First-principles data

LiCaSb [Pnma] was studied in DFT (r2SCAN), where its lowest direct bandgap of the r²SCAN bands used as model input equals 1.02 eV.

2H-molybdenum ditelluride [P6₃/mmc, no. 194] was studied in DFT (r2SCAN), where its lowest direct bandgap of the r²SCAN bands used as model input equals 1.08 eV. Experimentally, it has a smallest direct gap of 1.06 eV (roughly, as the A exciton's energy, at an unstated temperature, by spectroscopic ellipsometry, on exfoliated multilayer flakes).

Within DFT (r2SCAN), NbSbO4 [Cc] is found to have a lowest direct bandgap of the r²SCAN bands used as model input of 2.94 eV. Measurements on NbSbO4 (Pna21) find a band gap of 3.1 eV (powder, diffuse reflectance).

Within DFT (r2SCAN), Sn₂SiO₄ [Cmcm, no. 63] is found to have a lowest direct bandgap of the r²SCAN bands used as model input of 1.46 eV.

cesium gold fluoride (Cs₂AuF) [Pmmm, no. 47] was studied in DFT (r2SCAN), where its lowest direct bandgap of the r²SCAN bands used as model input equals 2.07 eV.

Within DFT (r2SCAN), W2TcAsSe5 [Cm] is found to have a lowest direct bandgap of the r²SCAN bands used as model input of 1.20 eV.

Within DFT (r2SCAN), Zn₂SeIBr [C222, no. 21] is found to have a lowest direct bandgap of the r²SCAN bands used as model input of 2.74 eV.

Ga2Se5 [P21] was studied in DFT (r2SCAN), where its lowest direct bandgap of the r²SCAN bands used as model input equals 1.47 eV.

Within DFT (r2SCAN), potassium platinum selenide (K₂PtSe₂) [Immm, no. 71] is found to have a lowest direct bandgap of the r²SCAN bands used as model input of 1.84 eV.

Within DFT (r2SCAN), cesium silver sulfide (CsAg₃S₂) [C2/m, no. 12] is found to have a lowest direct bandgap of the r²SCAN bands used as model input of 0.77 eV.

K2SbAsSe4 [C2] was studied in DFT (r2SCAN), where its lowest direct bandgap of the r²SCAN bands used as model input equals 1.54 eV.

Al₂In₂AsP₃ [Pc, no. 7] was studied in DFT (r2SCAN), where its lowest direct bandgap of the r²SCAN bands used as model input equals 1.98 eV.

LiGe₂S [P3̄m1, no. 164] was studied in DFT (r2SCAN), where its lowest direct bandgap of the r²SCAN bands used as model input equals 0.33 eV.

Within DFT (r2SCAN), HgZn3O4 [I-4m2] is found to have a lowest direct bandgap of the r²SCAN bands used as model input of 1.27 eV.

rubidium gold telluride (RbAu₃Te₂) [P3̄m1, no. 164] was studied in DFT (r2SCAN), where its lowest direct bandgap of the r²SCAN bands used as model input equals 2.25 eV.

Within DFT (r2SCAN), LiBaSb [P63/mmc] is found to have a lowest direct bandgap of the r²SCAN bands used as model input of 1.26 eV.

AgZn4Te4Br [R3m] was studied in DFT (r2SCAN), where its lowest direct bandgap of the r²SCAN bands used as model input equals 1.48 eV.

Within DFT (r2SCAN), SnKCsClF₃ [Pnma, no. 62] is found to have a lowest direct bandgap of the r²SCAN bands used as model input of 3.17 eV.

Ca₃SiH₂ [Cmcm, no. 63] was studied in DFT (r2SCAN), where its lowest direct bandgap of the r²SCAN bands used as model input equals 0.60 eV.

rubidium gallium telluride (RbGaTe₂) [I4/mcm, no. 140] was studied in DFT (r2SCAN), where its lowest direct bandgap of the r²SCAN bands used as model input equals 1.40 eV.